Calculated properties

Ru₆MnV₅ in Cmmm, (010) surface, thickness t = 6.3 Å | PBEsol (remark: not the ground state) | surface energy: 2.87 J/m²
LaMg₂Si₂ in P4/mmm | HSE06 | density of states within about 0.4 eV of the Fermi level: 0.274 states/eV per atom
MgHf2O5 in Cmcm, (010) surface, 10.3 Å film | HSE06@PBE | calculated band gap: 5.13 eV
NiCoSi₄ in Pmmn, (100) surface, thickness t = 5.6 Å | LDA (remark: doubtful: it includes the strain energy of another functional's geometry) | surface energy: 1.99 J/m²
SrAs₂S₄ in P1 | r2SCAN | bulk modulus: 22 GPa
K2TeIBr3 in Fmm2 | PBEsol | formation energy: -1.19 eV per atom
Pt₃Co in R-3m | mBEEF | density of states within about 0.2 eV of the Fermi level: 1.067 states/eV per atom | mean Fermi velocity: 4.229 10⁵ m/s | spin polarisation near the Fermi level: -14.53 % | largest spin moment on one atom: 2.112 μB; vs expt.: Pt3Co (Pm-3m): ordered moment 1.64 μB (for Co, polarized neutron diffraction)
In₄AuPd₁₅ in P4/mmm, neutral vacant Pd site (site 5 of 6), 40-atom supercell | r2SCAN | mean outward shift of the defect site's first shell of neighbours: -0.040 Å | largest shift of a host atom: 0.072 Å